Computed values

Within r2SCAN meta-GGA, hexagonal close-packed nickel ((10-10) biaxial strain, ε∥ = -3%, ε⊥ = 0) (remark: without LO-TO splitting) is found to have a top zone-centre optical mode of 332 cm⁻¹. Within rSCAN, ordered TiSe0.25Te1.75 (#156) (remark: doubtful: it includes the strain energy of another functional's geometry) is found to have a formation energy of -0.77 eV per atom. Mg5BeNiO8 (Immm) was studied in evGW@r2SCAN, where its computed E_gap equals 5.22 eV. NiAg4 (Immm) was studied in DFT (PBEsol), where its bulk modulus B equals 134 GPa. Within PET-OMat-S (machine-learned potential), Sc6CoNi (#47) is found to have a formation energy of -0.17 eV per atom. In the lab, SrAgAs (P63/mmc) shows a volume of 24.55 Å³/atom (diffraction). Within PET-MAD-S 1.6 (machine-learned potential), SrAgAs (#194) is found to have a volume of 24.8 A^3/atom. Na2FeC5N6H4O3 (#58) was studied in r2SCAN meta-GGA (remark: doubtful), where its directionally averaged hole effective mass (harmonic mean) equals 5.735 mₑ. Within HSE06 hybrid DFT, Ti2Au2C (#166) is found to have a density of states within about 0.2 eV of the Fermi energy of 0.289 states/eV per atom, a Hill-averaged shear modulus GH of 70.30 GPa, a modulus of elasticity (Hill average) of 183.4 GPa, an elastic constant C11 of 261.9 GPa, an elastic constant C12 of 99.71 GPa and an elastic constant C13 of 105.0 GPa. Within PBEsol+DMFT, V3FeCo4 (#139) (at 7.5 GPa) is found to have a largest persistent d-electron local moment in the paramagnet of 0.661 Bohr magnetons, a maximum short-time (τ = 0) d-shell moment of 1.881 Bohr magnetons and a quasiparticle mass renormalization of 1.533. LaOsAl4 (#51) was studied in r2SCAN meta-GGA, where its calculated density equals 6.237 g/cm³, its ⟨dNN⟩ equals 2.625 angstrom, its lattice parameter a equals 7.814 angstrom, its unit cell dimension b equals 4.196 angstrom, its length of lattice vector c equals 7.099 angstrom and its mean Os-site bond distance (CN = 8) equals 2.576 angstrom. Within HSE06 hybrid DFT, Ag5Co2S4Br (#107) (lattice parameters set to Na5Co2S4Br values) is found to have a computed minimum direct band gap of 0.769 eV and a maximum site-projected spin moment of 2.422 Bohr magnetons. Within TM, Cd2LaRh (Cmcm) (+3% uniaxial strain along [010], other dimensions held) is found to have a density of states within about 0.2 eV of the Fermi energy of 0.573 states/eV per atom. D023 Pd3In (uniaxially strained by +0.5% along [001]) was studied in r2SCAN-L (remark: doubtful: the average over energy may be far from the value at the Fermi level itself, and can even change the other way), where its density of states within about 0.2 eV of the Fermi energy equals 0.357 states/eV per atom. Within DFT (PBEsol), Pt5Co2Sn (#139) (lattice parameters set to Ni5Co2Sn values) is found to have a bulk modulus B of 696 GPa. NbMn2Ga (#225) (opposite spins on successive (001) layers) was studied in HSE06 hybrid DFT (remark: doubtful), where its total energy relative to the ferromagnetically initialized calculation equals 494.7 meV per Mn atom. BaCaAl2O5 (#8) was studied in DFT (PBEsol), where its volume equals 12.4 A^3/atom.